DFT results

| formula | symmetry | system | theory | remark | result | experiment |
|---|---|---|---|---|---|---|
| tetragonal TiWNi2 | P4/mmm, No. 123 | - | PET-OMat-S (machine-learned potential) | - | lowest optical-branch frequency at the BZ center (negative for an imaginary mode) 130.5 cm⁻¹ | - |
| BaSrCrO3 | Imm2 | at 3 GPa | DFT-PBE | - | density of states within about 0.2 eV of the Fermi energy 0.303 states/eV per atom; spin polarisation in the vicinity of the Fermi level 55.25 %; largest on-site spin moment 2.774 μ_B | - |
| cubic AuAlCr4S8 | F-43m, No. 216 | ferromagnetic (001) planes stacked antiferromagnetically | DFT-PBE | - | volume per atom 18.2 Å³ per atom | - |
| ScTaO4 | Cmc21 | - | DFT-PBE | - | volume per atom 13.1 Å³ per atom | - |
| orthorhombic TiW | Cmmm, No. 65 | under biaxial strain of +3% in the (010) plane | PET-OMAD-S (machine-learned potential) | without LO-TO splitting | highest phonon wavenumber at q = 0 (without LO–TO splitting) 220 cm⁻¹ | - |
| LaAsTe3 | P21/m | - | MACE-MPA-0 (machine-learned potential) | doubtful: it relaxed to a cell whose proportions differ from the given one's by over 8% | E_form -0.77 eV per atom | - |
| tetragonal Sr2TiCoO6 | P4/mmm, No. 123 | - | DFT-PBEsol | doubtful: the k-mesh, or the interpolation on it, may be too coarse | largest on-site spin moment 1.187 μ_B | - |
| tetragonal ordered Sc0.6In0.4N | I4/mmm, No. 139 | - | DFT (LDA) | - | directional harmonic mean hole mass ⟨1/mh*⟩⁻¹ 0.541 mₑ | - |
| orthorhombic SrZrGaSb | Amm2, No. 38 | +2% [100] uniaxial strain | r2SCAN+rVV10 | - | density of states within about 0.2 eV of the Fermi energy 0.544 states/eV per atom; mean Fermi speed 3.925 10⁵ m/s | - |
| Si4GeSn3 | P2 | - | DFT (LDA) | - | density of states within about 0.2 eV of the Fermi energy 0.041 states/eV per atom | - |
| Na2Al2SiGe | P4mm | - | revPBE | doubtful: it includes the strain energy of another functional's geometry | E_form -0.15 eV per atom | - |
| HgZnSe2 | P3m1 | at 1.5 GPa | DFT (r2SCAN) | doubtful: the gap is so narrow that the bands may be crossed or inverted | calculated minimum direct energy gap 0.050 eV | - |
| AgCu2Sn | F-43m | - | DFT-PBE | - | D_calc 8.909 g/cm3; mean nearest-neighbor separation 2.777 Å; cell parameter a 6.413 Å; average nearest-neighbor distance at the 8-coordinate Sn site 2.777 Å | - |
| rhombohedral NiAg | R-3m, No. 166 | - | SevenNet-l3i5 (machine-learned potential) | - | volume per atom 14.7 Å³ per atom | - |
| CaMgH4 | P21/m | - | PET-OMat-S (machine-learned potential) | - | volume per atom 10.7 Å³ per atom | - |
| brookite TiO2 | Pbca | -0.8% biaxial strain in the (010) plane | DFT-PBE | - | first-shell O bond distance (max.) 2.084 Å; (010) out-of-plane strain 0.853 % | - |
| trigonal In2GaN3 | P3m1, No. 156 | under biaxial strain of -1.5% in the (0001) plane | DFT-PBEsol | - | (0001) out-of-plane strain 0.997 % | - |
| rhombohedral lanthanum aluminate | R-3c, No. 167 | under biaxial strain of +1% in the (11-20) plane | mBJ | doubtful | conduction-band effective mass 3.38 mₑ | - |
| tetragonal silica | I-4, No. 82 | biaxially strained by +1.5% in the (110) plane, cell otherwise fixed | PBE+D3 | - | calculated minimum direct energy gap 5.554 eV | unstrained SiO2 (P42/mnm): optical gap 8.75 eV (single crystal, 290 K, optical absorption threshold) |
| Zr2TaNbS4Se4 | - | sheet, ε_biax = +0.75% in plane | DFT (r2SCAN) | doubtful | density of states within about 0.2 eV of the Fermi energy 0.491 states/eV per atom | - |
| B2 CoFe | - | - | EAM (force field) | - | Hill-averaged shear modulus GH 68.39 GPa; Hill Young's modulus EH 183.0 GPa; Poisson's ratio from the Hill-averaged bulk and shear moduli 0.338; speed of sound (longitudinal, polycrystalline) 5.772 km/s; transverse wave speed cT in a polycrystalline solid 2.857 km/s; θD from elastic constants 424.5 K | - |
| monoclinic CrFeCl4 | Cm, No. 8 | under biaxial strain of +2.4% in the (001) plane | DFT-PBE | - | magnetization M 1.31 μB/atom | - |
| orthorhombic Fe3Ga3N4Cl4 | Imm2, No. 44 | biaxially strained by +2.4% in the (001) plane, cell otherwise fixed | DFT-PBEsol | - | magnetization M 0.85 μB/atom | - |
| hexagonal calcium sulfide | P6_3/mmc, No. 194 | - | hybrid DFT (HSE06) | - | calculated minimum direct energy gap 4.031 eV | CaS (phase not stated): smallest direct gap 5.34 eV (2 K, at X) |
| CuAu-ordered In0.5Ga0.5P | P-4m2, No. 115 | - | HSEsol | - | calculated band gap Eg 1.77 eV | In0.5Ga0.5P (alloy, F-43m): band gap 1.9 eV (295 K) |
| trigonal SnMoSe4 | P-3m1, No. 164 | keeping the SnMoS4 lattice | DFT (LDA) | - | calculated band gap Eg 0.00 eV | - |
| Sn3C2Ge | Pm | - | PET-OMat-S (machine-learned potential) | - | Hill-averaged shear modulus GH 46.24 GPa; Hill Young's modulus EH 115.6 GPa | - |
| orthorhombic GeSi2O6 | C222, No. 21 | P = 12 GPa | PW91 | doubtful | directional harmonic mean hole mass ⟨1/mh*⟩⁻¹ 2.286 mₑ | - |
| rock salt lithium hydride | - | +1.6% [111] uniaxial strain | DFT-PBEsol | - | εs 14.3 | unstrained LiH (Fm-3m): static permittivity 13.2 (298 K, 6Li isotope) |
| wurtzite CdSe | P63mc | - | DFT (r2SCAN) | without LO-TO splitting | highest phonon wavenumber at q = 0 (without LO–TO splitting) 184 cm⁻¹ | - |
| WRu3 | P63/mmc | - | DFT-PBEsol | - | E_form -0.06 eV per atom | - |
| platinum ditelluride | - | sheet | DFT (r2SCAN) | - | calculated minimum direct energy gap 1.295 eV | - |